DFT results

formula & space group & theory & V/N [Å^3/atom] & observed \\
\hline
rhombohedral BaZrO$_{3}$ & R$\bar{3}$c, rhombohedral & DFT-LDA & 14 & BaZrO3 (Pm-3m): volume = 14.73 Å³/atom (diffraction) \\
monoclinic NaAlSi$_{2}$N$_{4}$ & Pc, monoclinic & r2SCAN meta-GGA & 10 & - \\
orthorhombic SrHfTe$_{3}$ & Pnma, orthorhombic & r2SCAN+rVV10 & 32 & - \\
NiGaO(PO4) & C2/c & r2SCAN meta-GGA & 11 & - \\